According to r2SCAN, AsTeTi (Immm) (remark: metallic, and in good metals electrons carry most of the heat) has a carrier thermal conductivity at 300 K according to the Wiedemann–Franz law of 14 W/(m K), a bulk-to-shear modulus ratio of 1.24, a compressional wave velocity of 5.13 km/s, a transverse sound velocity of 3.20 km/s, an average elastic wave velocity v$_m$ of 3.52 km/s, a characteristic Debye temperature Θ of 384 K and a minimum lattice thermal conductivity of 0.86 W/(m K). At the r2SCAN level, NiAs-type PtBi (P63/mmc) (remark: metallic, and in good metals electrons carry most of the heat) shows a carrier thermal conductivity at 300 K according to the Wiedemann–Franz law of 63 W/(m K), a bulk-to-shear modulus ratio of 3.73, a compressional wave velocity of 3.33 km/s, a transverse sound velocity of 1.48 km/s, an average elastic wave velocity v$_m$ of 1.67 km/s, a characteristic Debye temperature Θ of 175 K and a minimum lattice thermal conductivity of 0.43 W/(m K). Experimentally, it has a Debye temperature of 157.6 K (single crystal, calorimetric, T^3 term of the low-temperature heat capacity in 0.1 T). According to r2SCAN, ErAu3 (Pmmn) (remark: metallic, and in good metals electrons carry most of the heat) has a carrier thermal conductivity at 300 K according to the Wiedemann–Franz law of 48 W/(m K), a bulk-to-shear modulus ratio of 3.64, a compressional wave velocity of 3.18 km/s, a transverse sound velocity of 1.42 km/s, an average elastic wave velocity v$_m$ of 1.61 km/s, a characteristic Debye temperature Θ of 178 K and a minimum lattice thermal conductivity of 0.47 W/(m K). According to r2SCAN, NbNi2Rh (P4/mmm) (remark: metallic, and in good metals electrons carry most of the heat) has a carrier thermal conductivity at 300 K according to the Wiedemann–Franz law of 79 W/(m K), a bulk-to-shear modulus ratio of 2.06, a compressional wave velocity of 6.29 km/s, a transverse sound velocity of 3.42 km/s, an average elastic wave velocity v$_m$ of 3.81 km/s, a characteristic Debye temperature Θ of 484 K and a minimum lattice thermal conductivity of 1.3 W/(m K). At the r2SCAN level, Al$_8$Cu$_4$Tb (I4/mmm) (remark: metallic, and in good metals electrons carry most of the heat) shows a carrier thermal conductivity at 300 K according to the Wiedemann–Franz law of 54 W/(m K), a bulk-to-shear modulus ratio of 1.56, a compressional wave velocity of 6.29 km/s, a transverse sound velocity of 3.70 km/s, an average elastic wave velocity v$_m$ of 4.10 km/s, a characteristic Debye temperature Θ of 495 K and a minimum lattice thermal conductivity of 1.3 W/(m K). At the r2SCAN level, CaGePd$_3$ (P4mm) (remark: metallic, and in good metals electrons carry most of the heat) shows a carrier thermal conductivity at 300 K according to the Wiedemann–Franz law of 76 W/(m K), a bulk-to-shear modulus ratio of 2.81, a compressional wave velocity of 4.52 km/s, a transverse sound velocity of 2.22 km/s, an average elastic wave velocity v$_m$ of 2.49 km/s, a characteristic Debye temperature Θ of 280 K and a minimum lattice thermal conductivity of 0.71 W/(m K). At the r2SCAN level, CaGePRh$_2$ (I4mm) (remark: metallic, and in good metals electrons carry most of the heat) shows a carrier thermal conductivity LσT at 300 K calculated with PBEsol of 29 W/(m K), a bulk-to-shear modulus ratio of 1.83, a compressional wave velocity of 5.54 km/s, a transverse sound velocity of 3.11 km/s, an average elastic wave velocity v$_m$ of 3.46 km/s, a characteristic Debye temperature Θ of 403 K and a minimum lattice thermal conductivity of 1.0 W/(m K). At the r2SCAN level, CS$_2$Sc$_4$ (Cmmm) (remark: metallic, and in good metals electrons carry most of the heat) shows a carrier thermal conductivity at 300 K according to the Wiedemann–Franz law of 26 W/(m K), a bulk-to-shear modulus ratio of 1.40, a compressional wave velocity of 7.36 km/s, a transverse sound velocity of 4.45 km/s, an average elastic wave velocity v$_m$ of 4.92 km/s, a characteristic Debye temperature Θ of 555 K and a minimum lattice thermal conductivity of 1.3 W/(m K). At the r2SCAN level, AuCaMg$_2$ (Cmcm) (remark: metallic, and in good metals electrons carry most of the heat) shows a carrier thermal conductivity at 300 K according to the Wiedemann–Franz law of 57 W/(m K), a bulk-to-shear modulus ratio of 2.02, a compressional wave velocity of 3.94 km/s, a transverse sound velocity of 2.15 km/s, an average elastic wave velocity v$_m$ of 2.40 km/s, a characteristic Debye temperature Θ of 248 K and a minimum lattice thermal conductivity of 0.55 W/(m K). According to r2SCAN, CuIr$_2$Zn$_5$ (I4/mmm) (remark: metallic, and in good metals electrons carry most of the heat) has a carrier thermal conductivity at 300 K according to the Wiedemann–Franz law of 45 W/(m K), a bulk-to-shear modulus ratio of 2.57, a compressional wave velocity of 4.70 km/s, a transverse sound velocity of 2.38 km/s, an average elastic wave velocity v$_m$ of 2.67 km/s, a characteristic Debye temperature Θ of 335 K and a minimum lattice thermal conductivity of 0.94 W/(m K). At the r2SCAN level, Al$_2$CaGaPt (I4mm) (remark: metallic, and in good metals electrons carry most of the heat) shows a carrier thermal conductivity at 300 K according to the Wiedemann–Franz law of 60 W/(m K), a bulk-to-shear modulus ratio of 2.18, a compressional wave velocity of 4.77 km/s, a transverse sound velocity of 2.54 km/s, an average elastic wave velocity v$_m$ of 2.84 km/s, a characteristic Debye temperature Θ of 316 K and a minimum lattice thermal conductivity of 0.76 W/(m K). At the r2SCAN level, HfMoPdTi (P4mm) (remark: metallic, and in good metals electrons carry most of the heat) shows a carrier thermal conductivity at 300 K according to the Wiedemann–Franz law of 38 W/(m K), a bulk-to-shear modulus ratio of 3.02, a compressional wave velocity of 4.78 km/s, a transverse sound velocity of 2.29 km/s, an average elastic wave velocity v$_m$ of 2.57 km/s, a characteristic Debye temperature Θ of 299 K and a minimum lattice thermal conductivity of 0.79 W/(m K). At the r2SCAN level, CsCl-type CaPd (Pm$\bar{3}$m) (remark: metallic, and in good metals electrons carry most of the heat) shows a carrier thermal conductivity at 300 K according to the Wiedemann–Franz law of 100 W/(m K), a bulk-to-shear modulus ratio of 2.70, a compressional wave velocity of 4.02 km/s, a transverse sound velocity of 2.00 km/s, an average elastic wave velocity v$_m$ of 2.25 km/s, a characteristic Debye temperature Θ of 241 K and a minimum lattice thermal conductivity of 0.58 W/(m K). At the r2SCAN level, C14 zirconium dialuminide (remark: metallic, and in good metals electrons carry most of the heat) shows a carrier thermal conductivity at 300 K according to the Wiedemann–Franz law of 21 W/(m K), a bulk-to-shear modulus ratio of 1.23, a compressional wave velocity of 7.46 km/s, a transverse sound velocity of 4.66 km/s, an average elastic wave velocity v$_m$ of 5.13 km/s, a characteristic Debye temperature Θ of 588 K and a minimum lattice thermal conductivity of 1.4 W/(m K). According to r2SCAN, GeNbSb (P4/nmm) (remark: metallic, and in good metals electrons carry most of the heat) has a carrier thermal conductivity at 300 K according to the Wiedemann–Franz law of 20 W/(m K), a bulk-to-shear modulus ratio of 1.43, a compressional wave velocity of 5.53 km/s, a transverse sound velocity of 3.33 km/s, an average elastic wave velocity v$_m$ of 3.68 km/s, a characteristic Debye temperature Θ of 410 K and a minimum lattice thermal conductivity of 0.95 W/(m K). According to r2SCAN, ZrNi2P2 (P-3m1) (remark: metallic, and in good metals electrons carry most of the heat) has a carrier thermal conductivity at 300 K according to the Wiedemann–Franz law of 38 W/(m K), a bulk-to-shear modulus ratio of 2.15, a compressional wave velocity of 6.61 km/s, a transverse sound velocity of 3.55 km/s, an average elastic wave velocity v$_m$ of 3.96 km/s, a characteristic Debye temperature Θ of 486 K and a minimum lattice thermal conductivity of 1.3 W/(m K). At the r2SCAN level, IrNi$_5$ (P$\bar{6}$2m) (remark: metallic, and in good metals electrons carry most of the heat) shows a carrier thermal conductivity LσT at 300 K calculated with PBEsol of 41 W/(m K), a bulk-to-shear modulus ratio of 2.60, a compressional wave velocity of 5.53 km/s, a transverse sound velocity of 2.79 km/s, an average elastic wave velocity v$_m$ of 3.12 km/s, a characteristic Debye temperature Θ of 415 K and a minimum lattice thermal conductivity of 1.2 W/(m K). At the r2SCAN level, NiPdSi$_2$ (Pmc2$_1$) (remark: metallic, and in good metals electrons carry most of the heat) shows a carrier thermal conductivity at 300 K according to the Wiedemann–Franz law of 51 W/(m K), a bulk-to-shear modulus ratio of 2.24, a compressional wave velocity of 6.31 km/s, a transverse sound velocity of 3.34 km/s, an average elastic wave velocity v$_m$ of 3.73 km/s, a characteristic Debye temperature Θ of 469 K and a minimum lattice thermal conductivity of 1.3 W/(m K). According to r2SCAN, CsCl-type HoRh (remark: metallic, and in good metals electrons carry most of the heat) has a carrier thermal conductivity at 300 K according to the Wiedemann–Franz law of 120 W/(m K), a bulk-to-shear modulus ratio of 3.21, a compressional wave velocity of 3.92 km/s, a transverse sound velocity of 1.84 km/s, an average elastic wave velocity v$_m$ of 2.07 km/s, a characteristic Debye temperature Θ of 229 K and a minimum lattice thermal conductivity of 0.59 W/(m K). According to r2SCAN, AlAuHo (Pnma) (remark: metallic, and in good metals electrons carry most of the heat) has a carrier thermal conductivity at 300 K according to the Wiedemann–Franz law of 18 W/(m K), a bulk-to-shear modulus ratio of 2.08, a compressional wave velocity of 4.05 km/s, a transverse sound velocity of 2.19 km/s, an average elastic wave velocity v$_m$ of 2.45 km/s, a characteristic Debye temperature Θ of 267 K and a minimum lattice thermal conductivity of 0.63 W/(m K). At the r2SCAN level, B$_2$CIr$_2$La (I4/mmm) (remark: metallic, and in good metals electrons carry most of the heat) shows a carrier thermal conductivity at 300 K according to the Wiedemann–Franz law of 45 W/(m K), a bulk-to-shear modulus ratio of 2.86, a compressional wave velocity of 5.33 km/s, a transverse sound velocity of 2.60 km/s, an average elastic wave velocity v$_m$ of 2.92 km/s, a characteristic Debye temperature Θ of 369 K and a minimum lattice thermal conductivity of 1.1 W/(m K). At the r2SCAN level, TaNbPd (P4/nmm) (remark: metallic, and in good metals electrons carry most of the heat) shows a carrier thermal conductivity at 300 K according to the Wiedemann–Franz law of 37 W/(m K), a bulk-to-shear modulus ratio of 3.14, a compressional wave velocity of 4.80 km/s, a transverse sound velocity of 2.27 km/s, an average elastic wave velocity v$_m$ of 2.55 km/s, a characteristic Debye temperature Θ of 296 K and a minimum lattice thermal conductivity of 0.79 W/(m K). At the r2SCAN level, CuNiSi$_2$Zr (I$\bar{4}$m2) (remark: metallic, and in good metals electrons carry most of the heat) shows a carrier thermal conductivity at 300 K according to the Wiedemann–Franz law of 59 W/(m K), a bulk-to-shear modulus ratio of 1.84, a compressional wave velocity of 6.76 km/s, a transverse sound velocity of 3.80 km/s, an average elastic wave velocity v$_m$ of 4.23 km/s, a characteristic Debye temperature Θ of 524 K and a minimum lattice thermal conductivity of 1.4 W/(m K). According to r2SCAN, BaMg2InGa (I4mm) (remark: metallic, and in good metals electrons carry most of the heat) has a carrier thermal conductivity at 300 K according to the Wiedemann–Franz law of 40 W/(m K), a bulk-to-shear modulus ratio of 1.37, a compressional wave velocity of 4.16 km/s, a transverse sound velocity of 2.53 km/s, an average elastic wave velocity v$_m$ of 2.80 km/s, a characteristic Debye temperature Θ of 275 K and a minimum lattice thermal conductivity of 0.56 W/(m K).